First-principles data

Mo substituting for W in CrWN2 (Cm) (1 in 8) was studied in r2SCAN meta-GGA, where its mean density of states in a window of roughly ±0.4 eV centred on EF equals 0.361 states/eV per atom, its net spin magnetization integrated over the cell equals 0.043 Bohr magnetons and its maximum atom-resolved spin moment equals 2.907 Bohr magnetons. Hf2ZrTiAsS7 (P1) (far pair) was studied in r2SCAN+D3(BJ), where its defect pairing energy (negative when pairing is favourable) equals -0.497 eV. A nanosheet of MgSnGe2O6 (R3) (layer number N = 1) was studied in DFT-LDA (remark: doubtful), where its E_vac − E_VBM equals 6.2 eV. A nanosheet of ScBi2SbSe6 (Cm) (2-layer slab) was studied in rVV10, where its cleavage energy equals 0.4 J/m^2. The (110) surface of Fe2IrAl3 (P4/mmm) (8.2 Å film) was studied in r2SCAN meta-GGA, where its magnetic moment per atom equals 0.7 μB/atom. Cu4ScInAl2S4Se4 (C2) was studied in DFT (PBEsol), where its mean atomic volume equals 21 Å³/atom. In the lab, Cd0.4Zn0.6O (alloy, wurtzite, P63mc) shows an optical gap of 2.95 eV (direct, electrodeposited polycrystalline film, optical transmission). An Ag-for-Cd substitution (Ag_Cd) in Cd2Zn3O5 (Imm2) (substitution level 1/6) was studied in GW (G0W0@r2SCAN), where its calculated largest Eg near the Fermi energy equals 0.779 eV and its calculated energy separation between the highest filled and lowest empty states equals 0.779 eV. Within r2SCAN meta-GGA, CaMg2Zn9 (C2/m) is found to have a mean density of states in a window of roughly ±0.4 eV centred on EF of 0.264 states/eV per atom. A Bi-for-Se substitution (Bi_Se) (next to 3 Pd) in a sheet of PdSnSe3 (substitution level 1/12) was studied in TM (remark: doubtful: the average over energy may be far from the value at the Fermi level itself, and can even change the other way), where its mean density of states in a window of roughly ±0.4 eV centred on EF equals 0.337 states/eV per atom. A Br-for-Te substitution (Br_Te) (next to 1 Mo and 2 Ta) in TaMo3Se6Te2 (P1) (substitution level 1/4) was studied in rev-vdW-DF2, where its mean density of states in a window of roughly ±0.4 eV centred on EF equals 0.248 states/eV per atom. A neutral Sn monovacancy (V_Sn) in SnSi11 (C222) (48 atoms per supercell) was studied in HSE06 hybrid DFT, where its calculated energy separation between the highest filled and lowest empty states equals 0.000 eV. A neutral interstitial H atom (H_i) in Ba2CuGa3Ge4 (P-4m2) (30 atoms per supercell) was studied in DFT (PBEsol), where its mean density of states in a window of roughly ±0.4 eV centred on EF equals 0.305 states/eV per atom. Within r2SCAN meta-GGA, Mo2Co3RhCu2 (C222) is found to have a density of 10.22 g cm⁻³, an average distance from each atom to its closest neighbor of 2.543 angstrom, a cell parameter a of 5.278 angstrom, a b lattice parameter of 6.974 angstrom, a c-axis lattice parameter of 5.288 angstrom and a Rh–neighbour distance averaged over the 12 closest atoms of 2.597 angstrom. CaTaNO2 (100) (I4/mcm) (10.9 Å thin film) was studied in r2SCAN+D3(BJ), where its E_vac − E_VBM equals 5.2 eV. Within HSE06 hybrid DFT, CaGa4O7 (C2/c) (remark: doubtful: it includes the strain energy of another functional's geometry) is found to have an E_f of -2.2 eV per atom. Within DFT (PBEsol), a Cu-for-Ag substitution (Cu_Ag) in Au5Ag (Cmmm) (substitution level 1/6) (remark: doubtful) is found to have a mean density of states in a window of roughly ±0.4 eV centred on EF of 0.270 states/eV per atom. V2MoO6 (100) (P42/mnm) (9.3 Å thin film) was studied in r2SCAN+rVV10 (remark: doubtful: it includes the strain energy of another functional's geometry), where its γ_surf equals 0.8 J/m^2. Within DFT (PBEsol), Cs3Na5Te8 (Cm) is found to have a Na–neighbour distance averaged over the 11 closest atoms of 3.705 angstrom and a Cs–neighbour distance averaged over the 11 closest atoms of 3.919 angstrom. Hf2Ti2CN3 (P4/mmm) was studied in AM05, where its mean density of states in a window of roughly ±0.4 eV centred on EF equals 0.360 states/eV per atom. Ca2MnIr4P3 (P-4m2) was studied in PET-OMat-S (machine-learned potential) (remark: not the ground state), where its Hill shear modulus equals 64.73 GPa, its Young's modulus E in the Hill approximation equals 169.4 GPa, its c11 equals 226.3 GPa, its c12 equals 130.6 GPa, its c13 equals 104.2 GPa and its c33 equals 204.6 GPa. ZnInF6 (R-3) was studied in SevenNet-0 (machine-learned potential), where its K0 equals 11 GPa. As measured, MoP (WC-type hexagonal, P-6m2) has a bulk modulus of 213 GPa (powder, 300 K, high-pressure synchrotron XRD). Within HSE06 hybrid DFT, MoP (Pnma) is found to have a K0 of 228 GPa. Within HISS, LaZr2Sn (001) (Cmcm) (4.4 Å thin film) (remark: doubtful: it includes the strain energy of another functional's geometry) is found to have a γ_surf of 1.4 J/m^2. TaFe2Pt (I-4m2) was studied in optB88-vdW, where its mean density of states in a window of roughly ±0.2 eV centred on EF equals 0.798 states/eV per atom, its average Fermi velocity equals 3.094 10⁵ m/s, its electron spin polarization in an energy window around EF equals -50.69 % and its maximum atom-resolved spin moment equals 1.994 Bohr magnetons. A neutral In-on-Ga antisite (In_Ga) (site 1 of 5) in InGa7P2As6 (Cmm2) (32 atoms per supercell) was studied in r2SCAN meta-GGA, where its mean radial shift ⟨Δr⟩ of the defect's first neighbours (negative if inward) equals 0.128 angstrom and its largest host-atom relaxation distance equals 0.130 angstrom. A neutral Mg-on-Rh antisite (Mg_Rh) in MgRh3Zn2O8 (R-3m) (28-atom supercell, referenced to the pure elements) was studied in PET-OMAD-S (machine-learned potential), where its defect formation enthalpy ΔHf equals -3.7 eV. A neutral Mo monovacancy (V_Mo) (site 2 of 2) in W3Mo4 (I4/mmm) (35-atom host supercell, Mo-rich regime) was studied in DFT (PBEsol), where its defect formation enthalpy ΔHf equals 3.3 eV. Within r2SCAN meta-GGA, a neutral In monovacancy (V_In) (site 5 of 8) in In8P3As5 (R3m) (48 atoms per supercell) (remark: doubtful: the moment doesn't fit the electron count, so bands are partly filled on this k-mesh) is found to have a net spin magnetization integrated over the cell of 1.952 Bohr magnetons and a maximum atom-resolved spin moment of 0.420 Bohr magnetons. Within r2SCAN+SOC, MgPtPd4 (Cmmm) is found to have a mean density of states in a window of roughly ±0.2 eV centred on EF of 0.955 states/eV per atom. Ca2Rh2Sb (C2/c) was studied in HSE06 hybrid DFT, where its mean density of states in a window of roughly ±0.2 eV centred on EF equals 0.196 states/eV per atom. B2 YRh (Pm-3m) was studied in PET-OMat-S (machine-learned potential), where its Hill shear modulus equals 43.59 GPa, its Young's modulus E in the Hill approximation equals 115.1 GPa, its c11 equals 189.6 GPa, its c12 equals 65.04 GPa, its c44 equals 34.22 GPa and its polycrystalline Poisson's ratio ν (Hill average) equals 0.320. Within DFT (PBEsol), K4InBr5 (I4/m) is found to have a calculated band gap of 2.8 eV.